Simulation summary

| Formula | Symmetry | Case | Method | Remark | Theoretical band gap [eV] | experiment |
|---|---|---|---|---|---|---|
| rutile GeO2 | P42/mnm | - | GGA-PBE | - | 1.2 | band gap = 4.68 eV (rutile, 10 K, optical absorption) |
| ThPd2Si2(100) | I4/mmm, no. 139 | 8.4 Å thin film | DFT-LDA | - | 0.0 | - |
| dimolybdenum carbide (Mo2C) | Pbcn, no. 60 | (010) slab, 9.0 Å thin film | GGA-PBEsol | - | 0.0 | bulk Mo2C (Pbcn): band gap = 0 eV (a metal, no gap) |
| CoNiGe2 | Pmc21 | (010) surface, 17.8 Å film | DFT-LDA | - | 0.0 | - |
| ScCu3In2O6(010) | C2/m, no. 12 | 14.8 Å thin film | GGA-PBE | - | 0.6 | - |
| yttrium tantalate (YTaO4) | P21, no. 4 | (100) slab, 10.2 Å thin film | HSE06@PBE | - | 4.9 | bulk YTaO4 (phase not stated): optical gap = 5.2 eV (luminescence excitation spectrum) |
| BaSrF2Cl2 | Imma | - | HSE06@PBE | - | 7.1 | - |
| Si2GeSn(11-20) | R3m, no. 160 | 8.1 Å slab, dangling bonds saturated with H | GGA-PBE | - | 1.1 | - |
| W2SSe3 | P2/m, no. 10 | - | GLLB-SC | - | 1.3 | - |
| TiTaRe2 | Fm-3m, no. 225 | - | GGA-PBE | - | 0.0 | - |
| tungsten disilicide (WSi2) | - | slab cut parallel to the (001) plane, thickness t ≈ 8 Å | GGA-PBEsol | - | 0.0 | - |
| AuCuSn2 | P-3m1 | (10-10) surface, 14.7 Å film | RPBE | - | 0.0 | - |
| HfTiS4 | P2/m | - | HSE03 | - | 0.9 | - |
| YLaSi2O7 | C2 | - | HSE06 hybrid DFT | - | 6.5 | - |
| MgGeTe3 | Pm | - | revTPSS | - | 0.3 | - |
| CrAlB3(010) | Cm, no. 8 | 4.4 Å thin film | GGA-PBE | doubtful | 0.0 | - |
| GeSiO4(010) | Cmmm, no. 65 | 12.4 Å thin film | DFT-LDA | - | 2.0 | - |
| In | Im-3m | (111) surface, 7.7 Å film | r2SCAN+SOC | - | 0.0 | bulk In (I4/mmm): band gap = 0 eV (a metal, no gap) |
| Y2ScInN4 | I-4m2, no. 119 | - | PBE0+D3(BJ) | - | 2.5 | - |
| LuScSbBi | - | (11-20) film, about 9 Å thick, with P for the outermost Bi | HSEsol | - | 0.6 | - |
| CSi2 | Cm, no. 8 | - | GGA-PBE | - | 0.0 | - |
| β-gallium(II) sulfide | P63/mmc, no. 194 | 2D sheet, 4-layer-thick film | PBEsol+D3 | - | 1.7 | GaS (2H hexagonal, P63/mmc): band gap = 2.7 eV (few layers, 5 layers, spectroscopic imaging ellipsometry) |
| InAlN2(010) | Pmn21, no. 31 | 17.7 Å thin film | DFT-LDA | - | 0.0 | Al0.5In0.5N (alloy, wurtzite, P63mc): optical gap = 2.56 eV (film, sputtered on sapphire, degenerate n-type 10^20-10^21 cm-3, Burstein-Moss shifted) |
| stannous fluoride (SnF2) | P41212, no. 92 | (001) slab, 19.3 Å thin film | GGA-PBE | - | 3.4 | - |
| YInSSe2 | R3m, no. 160 | - | HSE06@PBE | - | 2.0 | - |
| platinum silicide (PtSi) | - | slab cut parallel to the (010) plane, ~7 Å thick, outermost Pt replaced by Co | GGA-PBEsol | - | 0.0 | - |
| MoReS4 | - | 2D sheet | HSEsol | - | 0.0 | - |
| antimony telluride (Sb2Te3) | Pnma, no. 62 | 2D sheet, 1 ML | DFT-LDA | - | 0.8 | bulk Sb2Te3 (rhombohedral, R-3m): band gap = 0.3 eV |
| vacancy-ordered double perovskite cesium hexachlorostannate | - | - | DFT-LDA | - | 2.4 | band gap = 3.9 eV (vacancy-ordered double perovskite) |
| alpha-beryllium bromide | - | - | HSE06@PBE | - | 6.5 | - |
| Ga3AlN4 | Cm, no. 8 | - | HSE06@PBE | - | 3.5 | Ga3AlN4 (alloy, P63mc): band gap = 3.95 eV (film, 106 nm, 300 K, spectroscopic ellipsometry) |
| Si3C2Ge(100) | C2, no. 5 | 5.0 Å thin film | HSE06@PBE | - | 0.6 | - |